Computed values

Task: estimate the vdW-DF-cx result for LiSH (lithium hydrosulfide) in P4/nmm.
Answer: atomic volume 16.6 Å³/atom
When LiSH (Ama2) is measured, the volume is 15.90 Å³/atom (diffraction).